Calculated properties

PET-OMat-S (machine-learned potential) gives the (112̄0) SrPtAs surface (P6₃/mmc) (4.3 Å film) a surface energy of 0.65 J/m2.

GGA-PBE predicts that the (112̄0) trigonal LiNbO₃ surface (10.4 Å film) has a surface energy of 0.91 J/m2.

HSE06@PBE predicts that the (001) surface of alpha-PbO2-type GeO2 (Pbcn) (7.2 Å film) has an electron affinity of 4.99 eV.

DFT-LDA predicts that substitutional P on the S site (P_S) (site 1 of 4) in ordered Cd₀.₇₅Zn₀.₂₅S (P3m1) (under -2.4% of biaxial strain in the (0001) plane (on the ordered crystal's own axes), 6.25% P) (remark: doubtful: the moment doesn't fit the electron count, so bands are partly filled on this k-mesh) has a net spin moment of the cell of 0.558 μB and a largest spin moment on one atom of 0.123 μB.

PBE+D3(BJ) gives a 2D sheet of BiInSe₂Te (R3m) (3 layers) a cleavage energy of 0.41 J/m2.

GGA-PBE gives neutral interstitial Ta (Taᵢ) in TaAsO₅ (P4/nmm) (28-atom cell) a largest shift of a host atom of 1.222 Å.

r²SCAN+rVV10 gives a neutral Ti-on-Co antisite (site 2 of 2) in TiMoCo6 (P-6m2) (24-atom cell, from the pure elements) (remark: doubtful: it includes the strain energy of another functional's geometry) a defect formation energy of -0.75 eV.

GGA-PBEsol gives the (110) alpha-LaC₂ surface (16.5 Å film) a density of states within about 0.2 eV of the Fermi level of 0.338 states/eV per atom.

GGA-PBEsol predicts that the neutral Nb vacancy (V_Nb) in TiNbSi₄ (Amm2) (30-atom cell, from the pure elements) has a defect formation energy of 1.85 eV.

GGA-PBE predicts that TiGe3As4O2 (P1) (remark: doubtful) has a static permittivity of 31.0.

revTPSS predicts that ordered Hf₀.₄Ti₀.₆N (I4/mmm) has a density of states within about 0.4 eV of the Fermi level of 0.382 states/eV per atom.

GGA-PBE gives polar orthorhombic ZrO₂ a volume of 11.6 Å³/atom. When ZrO2 (Pca21) is measured, the volume is 11.28 Å³/atom (diffraction).

PET-OMat-S (machine-learned potential) predicts that the (100) ordered In₀.₅Ga₀.₅Sb surface (Pmn2₁) (4.5 Å film) has a surface energy of 0.33 J/m2.

HSE06@PBE predicts that neutral interstitial Hf (Hfᵢ) in ordered Hf₀.₅Zr₀.₅O₂ (P4̄m2) (24-atom cell) has a theoretical widest gap near the Fermi level of 3.084 eV and a theoretical gap between filled and empty levels of 1.691 eV.

WC predicts that the (001) rock salt PbTe surface (Fm3̄m) (6.4 Å film) has an ionization energy of 4.45 eV. Experiment gives PbTe (Fm-3m) an ionisation energy of 5 eV (photoemission threshold).

r²SCAN gives the (101̄0) dhcp Al surface (P6₃/mmc) (9.9 Å film) a work function of 4.13 eV. Measurements on Al (Fm-3m) find a work function of 4.1 eV (typical value).

WC gives Sb₂ScFeO₆ (R3m) (remark: not the ground state; doubtful: it includes the strain energy of another functional's geometry) an energy of formation of -1.80 eV/atom.

GGA-PBE predicts that the (112̄0) ordered AlAs₀.₅Sb₀.₅ surface (R3m) (8.5 Å film) has an electron affinity of 4.13 eV.

r²SCAN gives the (101̄0) MoAl₅ surface (P6₃22) (12.8 Å film) a work function of 4.09 eV.

HSE predicts that a neutral Hf antisite on the vanadium site (Hf_V) in HfVO₄ (Pmn2₁) (24-atom cell) has a theoretical gap between filled and empty levels of 2.711 eV, a net spin moment of the cell of 3 μB and a largest spin moment on one atom of 1.012 μB.

GGA-PBEsol predicts that the (100) ordered RuGe₀.₅Si₀.₅ surface (P2₁) (4.8 Å film) has a work function of 4.61 eV.

r²SCAN+rVV10 predicts that the (112̄0) ZrWTi₂C₄ surface (R3̄m) (4.7 Å film) (remark: doubtful: it includes the strain energy of another functional's geometry) has a surface energy of 3.72 J/m2.

MACE-MPA-0+D3(BJ) (machine-learned potential) predicts that a neutral Te antisite on the Se site (Te_Se) (site 1 of 2) in W₂SSe₂Te (P3m1) (24-atom cell, from the pure elements) has a defect formation energy of 0.73 eV.

GGA-PBE gives substitutional Pb on the Bi site (Pb_Bi) in a sheet of GeBi₂Te₄ (under +1% of biaxial strain in its plane, 1 in 8) (remark: doubtful: the k-mesh, or the interpolation on it, may be too coarse) a work function of 4.46 eV.